## Ca₂O₄Ru [Cmce], (001) plane strained biaxially by -1%
DFT-PBEsol results
electronic DOS in a window of about ±0.4 eV centered on the Fermi energy: 0.419 states/eV per atom
spin polarization near the Fermi level: -12.94 %
maximum site-projected spin moment: 0.815 μ_B
observed: Ca2O4Ru (Pbca): ordered moment 1.3 μB (for Ru, by neutron diffraction, on a powder)

## CaMgOS [R3m]
DFT-PBEsol results
remark: doubtful: the cell's symmetry or starting geometry may have kept it from a lower structure
volume: 15.5 Å³ per atom

## Li₇Sn₂ [Cmmm]
PET-OMAD-S (machine-learned potential) results
GH: 22.03 GPa
aggregate Young's modulus Y (VRH): 52.35 GPa
νH: 0.188
speed of sound (longitudinal, polycrystalline): 4.324 km s⁻¹
speed of sound (shear waves, polycrystal): 2.680 km s⁻¹
θD from the mean sound velocity: 340.8 K

## MgO₃V [Cmcm]
MACE-MPA-0 (machine-learned potential) results
softest optical mode frequency at q = 0 (negative if unstable): 98.88 1/cm